1. RuWO5 (space group Amm2), +1.5% biaxial strain in the (100) plane: DFT (PBEsol) mean atomic volume 13.1 Å3/atom
2. cubic barium stannate, +3% biaxial strain in the (111) plane, other dimensions held: DFT (r2SCAN) direction-averaged in-plane stress σ_ip (positive for tension) 9.883 GPa
3. Hf3Ti3NiAl2 (space group Amm2): DFT (PBE) mean atomic volume 18.1 Å3/atom
4. TiVO4 (space group I-4m2), started as Imm2: DFT-LDA magnetic moment per atom 0.14 μ_B/atom
5. D022 TaAl3 (space group I4/mmm), +1% uniaxial strain along [110]: rev-vdW-DF2 density of states within about 0.2 eV of the Fermi energy 0.154 states/eV per atom, mean Fermi velocity ⟨v_F⟩ 3.422 10⁵ m/s
6. RbAg4In6 (space group P-6m2): SevenNet-l3i5 (machine-learned potential) bulk elastic modulus 38 GPa
7. NbMo (space group Pm-3m): DFT (r2SCAN) mean atomic volume 16.7 Å3/atom
8. Ni3Si (space group Pm-3m), +2% biaxial strain in the (001) plane: AM05 (remark: doubtful) density of states within about 0.2 eV of the Fermi energy 0.460 states/eV per atom
9. titanium orthosilicate (space group Cmmm), +2% biaxial strain in the (001) plane, other dimensions held: MACE-MPA-0+D3(BJ) (machine-learned potential) ΔE vs. the undeformed cell 11.84 meV per atom, direction-averaged in-plane stress σ_ip (positive for tension) 9.808 GPa
10. HgSnSe2 (space group R-3m), on the lattice of PbSnSe2: DFT (PBE) mean nearest-neighbour distance 3.060 Å, Hg-site bond length averaged over the 6 nearest neighbours 3.089 Å
11. GaAl5As6 (space group Pmm2), +2% uniaxial strain along [010]: DFT (PBEsol) lattice constant a 4.016 Å, b-axis lattice constant 12.30 Å, unit cell dimension c 5.614 Å, D_calc 3.918 g/cm³, mean nearest-neighbour distance 2.460 Å, minimum first-shell distance around As 2.459 Å
12. In4AuAlAs5P (space group Cm), on the lattice of In4GaAlAs5P: DFT (PBE) density of states within about 0.4 eV of the Fermi energy 0.300 states/eV per atom
13. WMo3S6Se2 (space group Cm), at 4 GPa: DFT-LDA calculated direct band gap 1.352 eV
14. InB2Sb3 (space group P3m1): PET-OMat-S (machine-learned potential) mean atomic volume 23.2 Å3/atom
15. Hg2GaAlO4 (space group P-3m1): SevenNet-l3i5 (machine-learned potential) mean atomic volume 13.1 Å3/atom
16. zirconium germanate (space group P4/nbm): DFT (PBEsol) m_e* 1.05 m₀
17. ordered SnS0.5Te0.5 (space group P4/mmm), at 1 GPa: MACE-MPA-0 (machine-learned potential) lowest optical phonon frequency at Γ (imaginary shown as negative) -114.6 cm⁻¹
18. MgZnHgTe3 (space group Imm2): DFT (PBEsol) m_e* 0.07 m₀
19. Ca2ZnAs2 (space group I4/mmm): PET-OMAD-S (machine-learned potential) mean atomic volume 27.1 Å3/atom
20. LaFe3B4O12 (space group R32), +1.5% biaxial strain in the (0001) plane, other dimensions held: DFT (r2SCAN) (remark: not the ground state) mean nearest-neighbour distance 1.528 Å, minimum first-shell distance around B 1.379 Å, distance from B to its farthest first-shell neighbor 1.394 Å
21. MnP-type platinum monogermanide: DFT-LDA density of states within about 0.2 eV of the Fermi energy 0.252 states/eV per atom
22. AlB5P6 (space group P-62m), at 2 GPa: PBE+D3(BJ) (remark: doubtful) density of states within about 0.4 eV of the Fermi energy 0.083 states/eV per atom
23. Ba3Ti2SnO9 (space group P4/mmm): DFT (PBEsol) (remark: doubtful) directionally averaged hole effective mass (harmonic mean) 1.358 m₀
24. rock-salt indium antimonide (space group Fm-3m): PET-OMat-S (machine-learned potential) energy relative to wurtzite 148.6 meV per atom
25. SnWTe4 (space group P-6m2), -1.5% biaxial strain in the (0001) plane: rev-vdW-DF2 lattice constant a 3.569 Å, unit cell dimension c 15.06 Å, D_calc 8.127 g/cm³, mean nearest-neighbour distance 2.930 Å, minimum first-shell distance around W 2.747 Å, distance from W to its farthest first-shell neighbor 2.747 Å
26. ordered Ge0.25Si0.75O2 (space group C2/m), -2.4% biaxial strain in the (001) plane: DFT (PBEsol) lowest optical phonon frequency at Γ (imaginary shown as negative) 209.3 cm⁻¹
27. HfZrTi2Si4 (space group Pm): PET-OMAD-S (machine-learned potential) formation energy per atom -0.89 eV atom⁻¹
28. Zr3Ge3N8 (space group R3): MACE-MPA-0 (machine-learned potential) (remark: without LO-TO splitting) top zone-centre optical mode 632 cm⁻¹
29. zinc-blende aluminum phosphide: DFT-LDA (remark: without LO-TO splitting) top zone-centre optical mode 439 cm⁻¹; vs observed: zone-centre TO phonon = 54.5 meV (zincblende)
30. wurtzite AlN (space group P63mc), -1.5% biaxial strain in the (0001) plane: MEAM (force field) mean atomic volume 10.3 Å3/atom; vs observed: unstrained AlN (P63mc): volume = 10.43 Å³/atom (diffraction)
31. ordered Mg0.75Zn0.25O (space group Imm2), +2% uniaxial strain along [100], other dimensions held: rSCAN directionally averaged hole effective mass (harmonic mean) 1.972 m₀
32. MgZn2O3 (space group P3m1), -3% uniaxial strain along [1-100]: DFT (PBEsol) lattice constant a 3.195 Å, unit cell dimension c 15.62 Å, D_calc 4.780 g/cm³, mean nearest-neighbour distance 1.966 Å, minimum first-shell distance around Mg 1.953 Å, distance from Mg to its farthest first-shell neighbor 1.981 Å